Computed values

Na3TaNb2O9 (space group P-3m1, #164), at 10 GPa by HSE06@PBE -> computed band gap 3.77 eV
β-cristobalite SiO2 (space group I-42d, #122), +1% biaxial strain in the (001) plane by PBE+D4 -> computed band gap 5.94 eV [measured: unstrained SiO2 (quartz, P3121): band gap 9.0 eV (approximate)]
CdI2-type MgI2 (space group P-3m1), +1.6% biaxial strain in the (0001) plane by GW (G0W0 from PBE) -> computed band gap 5.09 eV
Co3Ni2Si10 (space group Immm), +2% biaxial strain in the (001) plane, other dimensions held by r²SCAN -> computed band gap 0.00 eV
AlBN2 (space group P3m1, #156) by GLLB-SC -> computed band gap 6.83 eV
GeSiO4 (space group C2, #5), at 3 GPa by LDA -> computed band gap 4.73 eV
β-BiI, +4.5% biaxial strain in the (001) plane by HSE -> computed band gap 0.74 eV [measured: BiI (C2/m): band gap 0.14 eV (ARPES on cleaved)]
CaMg4Ta (space group P-6m2, #187), on the lattice of CaMg4Hf by GGA-PBEsol -> computed band gap 0.00 eV